Within RPBE, Fe1 Ge1 H6 O6 [P1] is found to have a B$_{0}$ of 57 GPa. Measurements on Fe1 Ge1 H6 O6 (tetragonal stottite, P42/n) find a bulk modulus of 78.4 GPa (single crystal, 300 K, high-pressure single-crystal X-ray diffraction). Within BLYP, rutile MnF2 [P42/mnm] (remark: the highest polar mode's) is found to have a frequency of the q = 0 transverse optical mode of 311 cm-1. Within vdW-DF2, Ni is found to have a C33 of 218 GPa, a C44 of 92.2 GPa and a C66 of 92.2 GPa. When it is measured, the C44 is 124 GPa (single crystal, resonant frequency in saturating field). Within OFR2, Cu2ZnGeSe4 [I-4] is found to have a unit cell dimension a of 5.559 Å and a unit-cell parameter c of 11.045 Å. Measurements on it find a = 5.61 Å (X-ray diffraction). Ce1 Co1 In5 [P4/mmm] was studied in r2SCAN+D3, where its unit cell dimension a equals 4.601 Å and its unit-cell parameter c equals 7.453 Å. Experiment gives Ce1 Co1 In5 (P4/mmm) a = 4.613, c = 7.551 Å (tetragonal). B2 IrAl was studied in r2SCANh, where its heat of formation equals -1.15 eV per atom. In the lab, it shows a formation enthalpy of -185.5 kJ/mol, or -0.9613 eV/atom (powder, direct synthesis calorimetry). Within B3LYP, Br6 Te1 Tl2 [P4/mnc] (geometry: r2SCAN-rVV10) is found to have a theoretical band gap E$_{g}$ of 3.03 eV. Experiment gives it an optical gap of 2.06 eV (optical). rock-salt HfC [Fm-3m] was studied in PBE+D3, where its heat of formation equals -0.98 eV per atom. In the lab, HfC (Fm-3m) shows a formation enthalpy of -226 kJ/mol (298 K). cubic CsPbCl$_{3}$ [Pm-3m] was studied in r2SCAN+D4, where its unit cell dimension a equals 5.654 Å. In the lab, it shows a = 5.605 Å (diffraction). Ba2 In1 Sm1 Te5 [Cmc2$_{1}$] (geometry: r2SCAN-rVV10) was studied in DD-r2SCANH (remark: 4f levels left out), where its theoretical minimum vertical gap between the valence and conduction bands equals 1.62 eV. Cd1 Cs1 Gd1 Se3 [Cmcm] was studied in PBE+D3, where its heat of formation equals -1.38 eV per atom. B2 YRh was studied in HSE06+D3, where its spin magnetic moment μ$_{S}$ on the rhodium atom equals 0.00 Bohr magnetons. hexagonal Ce$_{3}$Al was studied in BLYP, where its heat of formation equals -0.19 eV per atom. In the lab, it shows a formation enthalpy of -22 kcal/mol, or -0.239 eV/atom (298 K). Within BLYP, La3 Ni1 [Pnma] is found to have a heat of formation of -0.26 eV per atom. When it is measured, the formation enthalpy is -0.135 eV/atom. Within r2SCANh, BaSnS2 [P21/c] (on the r2SCAN+rVV10 structure) is found to have a theoretical minimum vertical gap between the valence and conduction bands of 2.66 eV. Measurements on it find a band gap of 2.4 eV (monoclinic). Within RPBE, Co3O4 [Fd-3m] is found to have a theoretical minimum vertical gap between the valence and conduction bands of 0.43 eV. Within MS2, zinc-blende AlAs [F-43m] is found to have a B$_{0}$ of 77 GPa. In the lab, AlAs (F-43m) shows a bulk modulus of 77.9 GPa (zincblende). Within DFT-PBE, delta-CsPbI$_{3}$ is found to have a unit cell dimension a of 10.892 Å, a b lattice parameter of 4.890 Å and a unit-cell parameter c of 18.203 Å. In the lab, CsPbI3 (Pnma) shows a = 8.864, b = 12.484, c = 8.578 Å (295 K, diffraction, on the paper's own axes). orthorhombic LiBH$_{4}$ was studied in PBE+D3, where its unit cell dimension a equals 6.839 Å, its b lattice parameter equals 4.274 Å and its unit-cell parameter c equals 6.535 Å. Within r2SCAN0, Ca5(BO3)3F [Cm] is found to have a theoretical band gap E$_{g}$ of 7.12 eV. Within HSE06+D3, CdI2-type CoBr$_{2}$ (remark: D3 may have made this false; near a switch in D3) is found to have an isotropic modulus of rigidity of 14.6 GPa, an aggregate Young's modulus of 37.4 GPa, a polycrystalline Poisson's ratio ν of 0.280, a C11 of 78.1 GPa, a C13 of 11.3 GPa and a C33 of 31.2 GPa. Within G₀W₀@HSE06, Cs1 Se3 Y1 Zn1 [Cmcm] (geometry: r2SCAN-rVV10) is found to have a theoretical band gap E$_{g}$ of 3.99 eV. When Cs1 Se3 Y1 Zn1 (Cmcm) is measured, the band gap is 2.41 eV ((010) face, optical). thenardite-type Cd$_{2}$SiO$_{4}$ was studied in BEEF-vdW, Reuss's bound, as under hydrostatic pressure, where its B$_{0}$ equals 100 GPa. When it is measured, the bulk modulus is 119.5 GPa (thenardite structure, high-pressure structure refinement). perovskite RbMnF$_{3}$ was studied in DFT-PBEsol, where its heat of formation equals -2.50 eV per atom. spinel CdCr$_{2}$S$_{4}$ was studied in r2SCAN+D3 (remark: D3 may have made this false), where its unit cell dimension a equals 10.225 Å. Measurements on it find a = 10.243 Å (spinel). orpiment (As$_{2}$S$_{3}$) was studied in vdW-DF3-opt2, where its unit cell dimension a equals 4.112 Å, its b lattice parameter equals 9.485 Å, its unit-cell parameter c equals 12.275 Å and its ∠(a, c) equals 109.14 deg. When As2S3 (P21/c) is measured, a = 4.263, b = 9.606, c = 12.184 Å (monoclinic alpha (orpiment), 300 K, P21/c setting, synchrotron powder XRD, on the paper's own axes). L12 Fe3Pt [Pm-3m] was studied in optB88-vdW, where its unit cell dimension a equals 3.731 Å. Experimentally, it has a = 3.76 Å (cP4). Ba2BiInSe5 [Cmc21] was studied in vdW-DF2, where its heat of formation equals -1.28 eV per atom. Cd1 P4 [P2$_{1}$/c] was studied in OFR2, where its heat of formation equals -0.11 eV per atom. Within revPBE+D3, 211 MAX phase Ta$_{2}$AlC is found to have a volume per atom of 13.9 Å^3/atom. Within B3LYP, chalcopyrite ZnSnAs$_{2}$ [I-42d] (geometry: r2SCAN-rVV10) is found to have a theoretical minimum vertical gap between the valence and conduction bands of 0.90 eV. Measurements on ZnSnAs2 (I-42d) find a band gap of 0.7 eV (polycrystal, thermal gap from Arrhenius slope of high-temperature conductivity). rhombohedral perovskite PrAlO$_{3}$ was studied in r2SCAN+D3, where its ε$_{∞}$ equals 4.30.